DFT results

GFN1-xTB (tight binding) run on Ga2InP3 (space group Pmm2, no. 25) finished: mean atomic volume = 23.4 Å3/atom
AM05 run on Ba3SnS4 (space group Pmm2), at 6 GPa finished: mean atomic volume = 26.3 Å3/atom
r2SCAN+D4 run on Au2K3CsSb2 (space group Pm, no. 6) finished: mean atomic volume = 35.6 Å3/atom
LDA run on 2H-silver aluminium oxide, +1% [0001] uniaxial strain finished: mean atomic volume = 10.8 Å3/atom [lab value: unstrained AgAlO2 (P63/mmc): volume 11.09 Å³/atom (diffraction)]
PET-OMAD-S (machine-learned potential) run on MnP-type nickel monosilicide, -1% (100) biaxial strain finished: mean atomic volume = 11.7 Å3/atom [lab value: unstrained NiSi (Pnma): volume 12.15 Å³/atom (diffraction)]
PBEsol run on brookite titanium(IV) oxide, +1.6% [001] uniaxial strain finished: mean atomic volume = 10.7 Å3/atom [lab value: unstrained TiO2 (Pbca): volume 10.72 Å³/atom (diffraction)]
PBEsol run on Tl2HSBr (space group P21/m), -2% uniaxial strain along [100] finished: mean atomic volume = 25.1 Å3/atom
PET-OMAD-S (machine-learned potential) run on InAlPAs (space group Pmm2), +1% biaxial strain in the (001) plane finished: mean atomic volume = 24.2 Å3/atom
BEEF-vdW run on BiSbV2O8 (space group P2, no. 3) finished: mean atomic volume = 17.7 Å3/atom
r2SCAN+SOC run on Au2Pt4Cd5Mg (space group I4/mmm, no. 139) finished: mean atomic volume = 17.3 Å3/atom
rVV10 run on Zr3Te4Se2 (space group Cm) finished: mean atomic volume = 29.8 Å3/atom
LDA run on ZnNiCoTi (space group F222, no. 22) finished: mean atomic volume = 11.5 Å3/atom
r²SCAN run on Pt2RhSc (space group P4/mmm, no. 123) finished: mean atomic volume = 15.4 Å3/atom
MACE-MPA-0 (machine-learned potential) run on spinel cadmium aluminum oxide finished: mean atomic volume = 10.8 Å3/atom
PET-OMat-S (machine-learned potential) run on InNi6Ti (space group P4/mmm, no. 123) finished: mean atomic volume = 12.3 Å3/atom
PET-OMAD-S+D3(BJ) (machine-learned potential) run on MgCdHg2Se4 (space group I-42m), +1.6% uniaxial strain along [100] finished: mean atomic volume = 27.1 Å3/atom